First-principles data

Compound, Symmetry, Case, observed, Theory, Remark, Result
Janus SnSSe, "P3m1, #156", "ultrathin sheet, 4-layer", -, DFT (LDA), -, energy of cleavage 0.20 J/m2
ZrRe₂, "P6₃/mmc, #194", -, -, DFT (r2SCAN), -, average volume per atom 17.4 Å3/atom
LaSn₂Pb, "P4/mmm, #123", -, -, DFT-PBE, -, incompressibility 52 GPa
CSi3, R3m, "neutral Si vacancy (next to 4 Si), 28-atom cell, Si-rich", -, optB86b-vdW, doubtful: it includes the strain energy of another functional's geometry, formation energy E_f -1.76 eV
Zn₅HgS₄Se₂, "Cm, #8", -, -, PET-OMAD-S (machine-learned potential), -, Voigt–Reuss–Hill shear modulus 28.21 GPa; polycrystalline Young's modulus (Hill) 74.38 GPa; maximum zone-centre phonon frequency ω_max of the modelled cell 321.9 cm⁻¹; ΔE_mix vs. Cm Hg₃S₂Se and Cm Zn₃S₂Se 4.739 meV atom⁻¹
CoSi₂, "P3̄m1, #164", "(112̄0) surface plane, 7.0 Å thick", CoSi2 (Fm-3m): work function 4.62 eV (polycrystal), DFT (LDA), -, E_vac − EF 4.90 eV
SiC, "R3m, #160", "neutral carbon vacancy, in-plane strain: +2% biaxial, plane: (111), cell size: 54 atoms, μ_C at the C-rich limit", -, rSCAN, doubtful: it includes the strain energy of another functional's geometry, formation energy E_f 5.13 eV
C15 Laves phase BaPd2, Fd-3m, "Ag substituting for Pd, 1 in 16", -, DFT (r2SCAN), -, energy of substitution 0.82 eV
AuFeTe₂, "P3̄m1, #164", "(101̄0) surface plane, 7.2 Å thick", -, PW91, doubtful, E_vac − EF 4.61 eV
ordered Bi₂Se₁.₅Te₁.₅, "P2/m, #10", -, -, DFT (LDA), -, enthalpy of formation -0.31 eV/atom
CuCrS2, R3m, "(11-20) surface, 3.5 Å film", -, DFT (r2SCAN), -, highest spin moment of any atom 3.122 μB
HfTi3N2, Amm2, "(010) surface, 10.4 Å film", -, DFT-PBEsol, -, calculated VBM–CBM gap 0.00 eV
Sc₆InGa₂N₉, "P3̄1m, #162", -, -, PET-OMat-S+D3(BJ) (machine-learned potential), -, enthalpy of formation -1.42 eV/atom
B20 MnSi, P213, "(001) surface, 8.9 Å film", -, DFT-PBEsol, -, surface energy γ 2.47 J/m2
ordered Sn₀.₃₇₅Si₀.₁₂₅Ge₀.₅, "P4̄3m, #215", -, -, PET-OMAD-S (machine-learned potential), -, ΔE_mix vs. F4̄3m SiGe and F4̄3m SnGe 24.33 meV atom⁻¹
Ge₂As₂Te₅, "P3̄m1, #164", "neutral interstitial fluorine atom, supercell size: 36 atoms, reference: pure elements", -, rev-vdW-DF2, -, formation energy E_f -1.82 eV
PtCuAl4, I422, "(100) surface, 12.3 Å film", -, MS2, doubtful: it includes the strain energy of another functional's geometry, surface energy γ 1.61 J/m2
zinc-blende GaAs, F-43m, "Hg substituting for Ga, 1 in 16", -, DFT (LDA), doubtful: it includes the strain energy of another functional's geometry, energy of substitution 1.36 eV
TiO2-II, Pbcn, -, "TiO2 (Pbcn): optical gap 3.18 eV (nanostructure, roughly, taken as an indirect gap, at an unstated temperature, by EELS and diffuse reflectance, on a nanocrystalline powder)", r2SCAN+rVV10, -, calculated width of the largest electronic gap close to EF 2.975 eV; calculated E_gap (HOMO-LUMO) 2.975 eV
ZrGe₂Si₃N₈, "R3̄m, #166", -, -, revPBE, -, hole conductivity effective mass (directional harmonic mean) 0.428 m0; ΔE_mix vs. R3̄m Ge₃Si₃N₈ and R3̄m Zr₃Si₃N₈ 82.17 meV atom⁻¹
TiAlC₂, "R3̄m, #166", -, -, DFT-PBE, -, calculated VBM–CBM gap 0.00 eV
Ni₂CuTe₄, "Fd3̄m, #227", -, -, LAK, -, "near-Fermi-level density of states (DOS, window half-width ≈ 0.4 eV) 0.582 states/eV per atom"
GeC₅, "P3m1, #156", "(112̄0) surface plane, 6.9 Å thick", -, DFT-PBEsol, -, E_vac − EF 5.04 eV
Mg4ZrGeO8, I-4, -, -, rigid-ion Morse (force field), -, average volume per atom 13.3 Å3/atom